First-principles data

Compound; Case; Functional; Volume [Å³ per atom]; observed
tetragonal MgF2; biaxially strained by -3% in the (001) plane; DFT (r2SCAN); 10; unstrained MgF2 (P42/mnm): volume 10.88 Å³/atom (diffraction)